Calculated properties

CoNi$_{2}$Cu [P4mm, No. 99], -2% biaxial strain in the (001) plane by EAM (force field) => mean atomic volume 11 Å³/atom
CsLiTa$_{2}$O$_{6}$ [Fm-3m, No. 225], at 2.5 GPa by HSE06@PBE => calculated E$_{g}$ (direct) 3.911 eV
HfTi$_{3}$O$_{8}$ [P-4m2, No. 115] by PBE => unit cell dimension a 3.859 Å, c-axis length 9.926 Å, ρ$_{calc}$ 5.057 g cm⁻³, average nearest-neighbour interatomic distance 1.980 Å
ScInGaN$_{3}$ [P3m1, No. 156] by PBEsol (remark: without LO-TO splitting) => ω$_{max}$(Γ) 617 cm-1
CaNi$_{2}$Ga$_{2}$Al [Cmcm, No. 63] by PBE => maximum local spin moment 0.000 Bohr magnetons
CdBiS$_{2}$Cl [Pnma, No. 62], -3% biaxial strain in the (100) plane by PBE => mean atomic volume 24 Å³/atom; vs expt.: unstrained CdBiS2Cl (Pnma): volume = 23.76 Å³/atom (293 K, diffraction)
Ta$_{3}$NbS$_{10}$ [P4mm, No. 99], at 2 GPa by PBE => electronic density of states near the Fermi level (within about 0.4 eV) 0.423 states/eV per atom
V$_{2}$Zr$_{2}$C$_{3}$N [R-3m, No. 166] by PET-MAD-S 1.6 (machine-learned potential) (remark: without LO-TO splitting) => ω$_{max}$(Γ) 707 cm-1
CuAu-type copper indium selenide, -2% biaxial strain in the (001) plane by WC => energy relative to the unstrained structure 4.260 meV/atom, average of the two in-plane principal stresses (tension taken as positive) -1.351 GPa
AgCu$_{2}$Sn [Pmm2, No. 25] by LDA => mean atomic volume 15 Å³/atom
Cs$_{2}$TeSe$_{2}$ [Cmc2$_{1}$, No. 36] by PW91 => effective mass of electrons 0.53 m_0
AgAl [R-3m, No. 166] by PBE => electronic density of states near the Fermi level (within about 0.2 eV) 0.322 states/eV per atom, Fermi velocity averaged over the Fermi surface 10.04 10⁵ m/s
NiInSn [F-43m, No. 216] by PBEsol => elastic stiffness coefficient c$_{44}$ 40.15 GPa, ν (Hill average) 0.299, polycrystalline longitudinal sound velocity 4.251 km s⁻¹, polycrystalline shear wave velocity 2.275 km s⁻¹, θ$_{D}$^el 282.0 K
MnFePtNi [Pmmm, No. 47] by PBE => largest Pt–ligand distance in the first coordination shell 2.677 Å
BAl$_{5}$N$_{6}$ [R32, No. 155] by PBE0 => calculated E$_{g}$ (direct) 5.618 eV
zinc blende SnGe by PET-MAD-S 1.6 (machine-learned potential) => heat of formation 0.0 eV atom⁻¹
Be2CuZnAl2 [Pm] by PBE => mean atomic volume 14 Å³/atom
CuZnO$_{2}$ [P3m1, No. 156] by PBE => ρ$_{calc}$ 5.526 g cm⁻³, average nearest-neighbour interatomic distance 1.982 Å, unit cell dimension a 3.245 Å, c-axis length 10.61 Å, ⟨d$_{NN}$⟩ (Cu site, 4-fold coordination) 1.982 Å
NbWSe$_{4}$, sheet by GFN1-xTB (tight binding) => electronic density of states near the Fermi level (within about 0.2 eV) 0.689 states/eV per atom
Ga$_{2}$Al$_{2}$SbAs$_{3}$ [Cm, No. 8] by PET-OMat-S (machine-learned potential) => heat of formation -0.3 eV atom⁻¹
MgTa$_{11}$Si$_{8}$ [P4/m, No. 83] by optB88-vdW (remark: doubtful: it includes the strain energy of another functional's geometry) => heat of formation -0.4 eV atom⁻¹
HfSn$_{3}$Se$_{8}$ [I-42m, No. 121], -0.75% biaxial strain in the (001) plane by PBEsol => calculated E$_{gap}$ 0.0 eV
Ni2Cu3 [R-3m], +3% uniaxial strain along [0001] by AM05 => electronic density of states near the Fermi level (within about 0.2 eV) 0.694 states/eV per atom
Zr$_{2}$NiP [P2$_{1}$/m, No. 11], +0.8% biaxial strain in the (001) plane by MACE-MPA-0 (machine-learned potential) => mean atomic volume 17 Å³/atom